First-principles data

Q: What does DFT-r2SCAN give for MgYAl4 in Immm?
A: The a-axis length is 4.470 Å, the lattice parameter b is 6.579 Å, the cell parameter along the c axis is 8.106 Å, the crystal density is 3.081 g/cc, the average nearest-neighbour interatomic distance is 2.781 Å and the minimum nearest-neighbour distance is 2.658 Å.
Experiment gives MgYAl4 (MgZn2 type, P63/mmc) a density of 3.48 g/cm³ (X-ray density, X-ray diffraction).

Q: What does DFT-r2SCAN give for Ba2 In1 Te4 in #11?
A: The a-axis length is 8.371 Å, the lattice parameter b is 6.836 Å, the cell parameter along the c axis is 9.966 Å, the crystal density is 5.492 g/cc, the average nearest-neighbour interatomic distance is 3.003 Å and the lattice angle β of the conventional cell is 107.4 deg.

Task: estimate the DFT-PBEsol result for Fe2 Gd1 in #227.
Answer: a-axis length 7.117 Å
Measurements on it find a = 7.393 Å (powder, energy-dispersive XRD at zero pressure).

Task: estimate the DFT-r2SCAN result for As_C in C1 Si4 in #5 (1 out of 8).
Answer: a-axis length 11.15 Å, lattice parameter b 5.047 Å, cell parameter along the c axis 7.941 Å, average distance from the impurity site to the 4 nearest atoms 2.351 Å and ΔV_atom/V_atom 3.334 %

Q: What does r2SCAN+D3(BJ) give for Cd4 N1 O15 Sn8 Zn4 in #8?
A: The a-axis length is 9.457 Å, the lattice parameter b is 13.16 Å and the cell parameter along the c axis is 9.050 Å.

Q: What does DFT-r2SCAN give for Al2 As6 Ga3 In1 in #1?
A: The a-axis length is 4.060 Å, the lattice parameter b is 7.045 Å and the cell parameter along the c axis is 10.74 Å.

Q: What does r2SCAN+D3(BJ) give for Ga4 In2 S3 Te3 in #8?
A: The a-axis length is 16.83 Å, the lattice parameter b is 3.931 Å, the cell parameter along the c axis is 10.18 Å, the crystal density is 5.046 g/cc, the average nearest-neighbour interatomic distance is 2.482 Å and the lattice angle β of the conventional cell is 105.3 deg.

Task: estimate the DFT-r2SCAN result for Ga substituting for Sn in Pd2AuSn in P4/mmm (1 in 8).
Answer: a-axis length 4.154 Å, cell parameter along the c axis 3.856 Å, average distance from the impurity site to the 12 nearest atoms 2.824 Å and ΔV_atom/V_atom -1.117 %

Q: What does DFT-PBEsol give for Sr_Y in Ga8 Mn1 Y2 in #65 (1 out of 6)?
A: The a-axis length is 5.952 Å, the lattice parameter b is 5.961 Å, the cell parameter along the c axis is 11.15 Å, the average distance from the impurity site to the 12 nearest atoms is 3.021 Å and the ΔV_atom/V_atom is 1.783 %.

Q: What does DFT-r2SCAN give for Bi1 Ni2 Sc4 Zr1 in #69?
A: The a-axis length is 9.840 Å, the lattice parameter b is 9.845 Å and the cell parameter along the c axis is 13.53 Å.

Task: estimate the DFT-r2SCAN result for Au_Pd (site 2 of 5) in Ca1 Pd12 Sn3 in #123 (4.17% Au substitution).
Answer: a-axis length 4.050 Å, cell parameter along the c axis 15.99 Å, average distance from the impurity site to the 12 nearest atoms 2.846 Å and ΔV_atom/V_atom 0.642 %

Q: What does DFT-r2SCAN give for O3 Os1 Tl1 in #148 (remark: doubtful)?
A: The a-axis length is 5.382 Å, the cell parameter along the c axis is 20.00 Å, the average nearest-neighbour interatomic distance is 2.073 Å and the average distance from Os to its 6 nearest neighbors is 1.960 Å.

Task: estimate the DFT-r2SCAN result for Cu_Sn in Hg3 Se4 Sn1 in #121 (1 out of 4).
Answer: a-axis length 6.211 Å, cell parameter along the c axis 12.47 Å, average distance from the impurity site to the 4 nearest atoms 2.421 Å and ΔV_atom/V_atom -4.710 %

Task: estimate the DFT-r2SCAN result for Pb_Ag in Ag1 Al1 Hg2 Te4 in #121 (1 out of 4).
Answer: a-axis length 6.622 Å, cell parameter along the c axis 12.48 Å, average distance from the impurity site to the 4 nearest atoms 3.114 Å and ΔV_atom/V_atom 3.434 %

Q: What does DFT-PBEsol give for GdInO3 in Pnma?
A: The a-axis length is 5.844 Å, the lattice parameter b is 8.116 Å, the cell parameter along the c axis is 5.517 Å, the crystal density is 8.125 g/cc, the average nearest-neighbour interatomic distance is 2.172 Å and the minimum nearest-neighbour distance is 2.138 Å.

Q: What does DFT-HSE06 give for RaCoO6At in P312?
A: The a-axis length is 5.169 Å, the cell parameter along the c axis is 6.047 Å, the crystal density is 7.014 g/cc, the average nearest-neighbour interatomic distance is 2.013 Å and the minimum nearest-neighbour distance is 1.910 Å.